Calculated properties

According to LDA, Tl3AsS3 (R3m) (-1.6% (0001) biaxial strain) has an energy relative to the unstrained cell of 1.963 meV/atom and a mean in-plane stress, positive in tension of -0.807 GPa.
At the rev-vdW-DF2 level, O (Cmcm) shows a volume of 11.7 Å³/atom.
At the DD-r2SCANH level, C18H14N2S4 (P2_1/c) (under biaxial strain of +1% in the (100) plane, other dimensions fixed) shows a calculated smallest direct gap of 4.106 eV.
At the r2SCAN level, CoIn2PbO6 (R3) shows a density of states within about 0.2 eV of the Fermi level of 0.277 states/eV per atom, a spin polarisation near the Fermi level of -95.98 % and a largest spin moment on one atom of 2.710 μB.
According to Stillinger-Weber (force field), Cd2ZnSSe2 (Cmc21) (+1.2% uniaxial strain along [100]) has an energy relative to the unstrained cell of 0.920 meV/atom and a uniaxial stress, positive in tension of 0.943 GPa.
At the PBEsol level, LiMgIr4Sn4 (Pmm2) (+1.5% biaxial strain in the (001) plane) (remark: doubtful) shows an energy relative to the unstrained cell of 4.240 meV/atom.
At the r2SCAN level, RbKS5 (Cm) shows a lowest optical phonon at the zone centre (negative if imaginary) of 46.94 cm⁻¹, a mean electronic relative permittivity of 3.358 and a long-wavelength refractive index (mean over directions) of 1.833.
At the PBEsol level, Heusler MnCo2Ge (-1.5% (001) biaxial strain) shows a density of states within about 0.2 eV of the Fermi level of 0.319 states/eV per atom, a mean Fermi velocity of 5.023 10⁵ m/s, a spin polarisation near the Fermi level of 93.32 %, a largest spin moment on one atom of 2.980 μB, a magnetocrystalline anisotropy (positive for an easy axis) of 0.014 meV/atom and a magnetocrystalline anisotropy per volume (positive for an easy axis) of 0.203 MJ/m³. Experiment gives unstrained MnCo2Ge (Fm-3m) an ordered moment of 3.25 μB (for Mn, XMCD).